Calculated properties

In_Ni in BaNiO₃ (barium nickelate) in #186 (on 1 of 6 sublattice sites) was studied in GGA-PBEsol, where its theoretical largest gap near EF equals 1.252 eV and its theoretical occupied-unoccupied gap equals 0.000 eV.

F_O (site 1 of 3) in CaGeHfO₅ in #15 (on 1 of 20 sublattice sites) was studied in HSE, where its theoretical largest gap near EF equals 5.346 eV and its theoretical occupied-unoccupied gap equals 0.000 eV.

Within DD-r²SCANH, V_Sr× in CuF₆Sr₂ in #64 (36-atom supercell) (remark: doubtful) is found to have a theoretical largest gap near EF of 5.708 eV and a total spin magnetic moment of the cell of 2 μ_B.

S_Br in BrF₂K₃ in #71 (on 1 of 5 sublattice sites) was studied in GGA-PBEsol, where its theoretical largest gap near EF equals 3.600 eV and its theoretical occupied-unoccupied gap equals 0.284 eV.

Within DD-r²SCANH, beta-silver gallium oxide is found to have a theoretical largest gap near EF of 2.522 eV and a theoretical occupied-unoccupied gap of 2.522 eV. In the lab, it shows a band gap of 2.18 eV (β, cristobalite structure).

Within HSE, Cd_Cu in Cu₂FeSnS₄ (CFTS) in #121 (on 1 of 8 sublattice sites) (remark: not the ground state; doubtful: the moment doesn't fit the electron count, so bands are partly filled on this k-mesh) is found to have a theoretical largest gap near EF of 1.002 eV, a theoretical occupied-unoccupied gap of 0.000 eV, a total spin magnetic moment of the cell of 15.75 μ_B and a maximum local spin moment of 3.483 μ_B. As measured, undoped Cu2FeSnS4 (tetragonal stannite, I-42m) has a band gap of 1.39 eV (powder, UV-Vis-NIR absorption).

V_Al× in Al₂BiO₈Sb in #65 (24-atom supercell) was studied in BEEF-vdW, where its theoretical largest gap near EF equals 1.082 eV and its theoretical occupied-unoccupied gap equals 0.000 eV.

Within evGW@r²SCAN, In3Ga2As4Sb in Cm is found to have a theoretical largest gap near EF of 0.456 eV and a theoretical occupied-unoccupied gap of 0.456 eV.

Within HSE, rhombohedral bismuth telluride in #166 is found to have a theoretical largest gap near EF of 0.948 eV and a theoretical occupied-unoccupied gap of 0.948 eV. Experiment gives Bi2Te3 (R-3m) a band gap of 0.13 eV (298 K).

Cu_Li in ferroelectric lithium niobate in #161 (doped with 25% copper) was studied in r²SCAN, where its theoretical largest gap near EF equals 1.393 eV and its theoretical occupied-unoccupied gap equals 1.393 eV. As measured, undoped LiNbO3 (R3c) has a band gap of 4.0 eV (approximate).

Ni_Cr in AlCrGa₂O₆ in #146 (on 1 of 4 sublattice sites) was studied in HSE, where its theoretical largest gap near EF equals 2.671 eV, its theoretical occupied-unoccupied gap equals 0.619 eV, its total spin magnetic moment of the cell equals 10 μ_B and its maximum local spin moment equals 2.853 μ_B.

Ga_Al× in AlAs₄GaIn₂ in #121 (40-atom supercell) was studied in HSE, where its theoretical largest gap near EF equals 1.082 eV and its theoretical occupied-unoccupied gap equals 1.082 eV.

I_Se (site 1 of 3) in Cd₃Mg₂Se₅ in #119 (on 1 of 25 sublattice sites) was studied in HSE, where its theoretical largest gap near EF equals 2.124 eV and its theoretical occupied-unoccupied gap equals 0.000 eV.

V_O× (next to 1 Mg and 3 Sn) in Mg₃O₆Sn₂Zn in #6 (24-atom supercell) was studied in PBE0-1/3, where its theoretical largest gap near EF equals 1.926 eV and its theoretical occupied-unoccupied gap equals 1.926 eV.

Within TPSS, Br substituting for O (site 1 of 2) in FeSO4F in C2/c (1 in 16) (remark: not the ground state) is found to have a theoretical largest gap near EF of 0.627 eV and a theoretical occupied-unoccupied gap of 0.000 eV.

Within HSE, Sᵢ× in HgS₂Zn in #6 (24-atom supercell) is found to have a theoretical largest gap near EF of 1.411 eV and a theoretical occupied-unoccupied gap of 1.411 eV.

Within HSE, CdMg₂O₄Zn in #8 is found to have a theoretical largest gap near EF of 2.765 eV and a theoretical occupied-unoccupied gap of 2.765 eV.

Within r²SCAN+D3(BJ), Cs substituting for Sr (site 2 of 2) in Sr3Bi2S4Te2 in R-3m (1 in 9) (remark: doubtful: the moment doesn't fit the electron count, so bands are partly filled on this k-mesh) is found to have a theoretical largest gap near EF of 1.077 eV and a theoretical occupied-unoccupied gap of 0.000 eV.

Within DFT-LDA, Ga₆NP₅ in #21 is found to have a theoretical largest gap near EF of 0.765 eV and a theoretical occupied-unoccupied gap of 0.765 eV.

Ge_In in Ga₅InS₆ in #156 (on 1 of 4 sublattice sites) was studied in r²SCAN+D3(BJ) (remark: doubtful: the moment doesn't fit the electron count, so bands are partly filled on this k-mesh), where its theoretical largest gap near EF equals 0.772 eV and its theoretical occupied-unoccupied gap equals 0.000 eV.

Within HSE03, a nanosheet of Br₆Mn₂Pb is found to have a theoretical largest gap near EF of 4.092 eV, a theoretical occupied-unoccupied gap of 4.092 eV and a maximum local spin moment of 4.571 μ_B.

Within HSE, Nb substituting for Ta in CsB2TaO6 in Pmn21 (1 in 4) is found to have a theoretical largest gap near EF of 4.849 eV and a theoretical occupied-unoccupied gap of 4.849 eV.

Within HSE, Cl substituting for B (site 1 of 5) in MgB7 in C2/m (1 in 56) is found to have a theoretical largest gap near EF of 0.523 eV and a theoretical occupied-unoccupied gap of 0.523 eV. In the lab, undoped MgB7 (Imma) shows a band gap of 1.9 eV (single crystal, UV-vis spectroscopy).

Within HSE, Pᵢ× in GaIn₇P₇Sb in #8 (32-atom supercell) is found to have a theoretical largest gap near EF of 0.254 eV and a theoretical occupied-unoccupied gap of 0.000 eV.

A neutral Zr vacancy (site 3 of 4) in Sr4Zr4O11 in P1 (38-atom cell) was studied in LC-ωPBE, where its theoretical largest gap near EF equals 10.58 eV and its theoretical occupied-unoccupied gap equals 10.58 eV.

CdPbSe₂ in #186 was studied in HSE06@PBE, where its theoretical largest gap near EF equals 1.646 eV and its theoretical occupied-unoccupied gap equals 1.646 eV.

Within revM06, Ga_Al in AgAlS₄Si in #82 (on 1 of 5 sublattice sites) is found to have a theoretical largest gap near EF of 5.563 eV and a theoretical occupied-unoccupied gap of 5.563 eV.

Ir substituting for V in YVO4 in I41/amd (16.7% Ir) was studied in DD-PBE0, where its theoretical largest gap near EF equals 2.947 eV and its theoretical occupied-unoccupied gap equals 2.947 eV. In experiments on undoped YVO4 (I41/amd), the band gap is 3.8 eV.

Se_S× in Rb₄SSe in #166 (24-atom supercell) was studied in GGA-PBEsol, where its theoretical largest gap near EF equals 1.878 eV and its theoretical occupied-unoccupied gap equals 1.878 eV.

Within GW (G0W0 from r²SCAN), B₂GeMnO₆ in #148 is found to have a theoretical largest gap near EF of 5.599 eV and a theoretical occupied-unoccupied gap of 5.599 eV.

Within HSE, Be₁₆O₁₅P in #8 is found to have a theoretical largest gap near EF of 4.309 eV, a theoretical occupied-unoccupied gap of 1.851 eV and a maximum local spin moment of 0.310 μ_B.

A neutral La-on-Au antisite in LiLa2AuO2Te2 in P-4m2 (32-atom cell) was studied in mTASK (remark: doubtful), where its theoretical largest gap near EF equals 0.863 eV.